Computed values

tetragonal zirconia by optB88-vdW -> volume per atom 11.5 Å3/atom; vs observed: volume 11.16 Å³/atom (diffraction)
Al4P2BiSb (Pmm2) by GGA-PBEsol -> softest optical mode frequency at q = 0 (negative if unstable) 43.19 cm-1
YN (yttrium nitride) (Fm-3m), lattice parameters set to InN values by GGA-PBE -> mean nearest-neighbour distance 2.355 Å, average distance from the Y site to its 6 nearest neighbors 2.355 Å
ordered MoS1.5Se0.5 (P3m1) by GFN1-xTB (tight binding) (remark: doubtful: it relaxed to a cell whose proportions differ from the given one's by over 8%; without LO-TO splitting) -> highest Γ-point phonon frequency 398 cm-1